Simulation summary

Calculations on Ba2ThS6 in I4_1/amd with HSE06 yield a theoretical bandgap of 1.9 eV. Experimentally, Ba2ThS6 (P42/nmc) has a band gap of 2.46 eV (optical measurement).